Simulation summary

Pb2ZnO2Cl2 in C2/m, no. 12 by HLE17 => CBM effective mass 0.54 m_0
Ca2SnO4 (calcium orthostannate) in Pbam, no. 55, biaxial ε∥ = +3%, (010) plane by DFT-HSE06 => atomic volume 13.5 Å^3/atom; vs measured: unstrained Ca2SnO4 (Pbam): volume 13.02 Å³/atom (diffraction)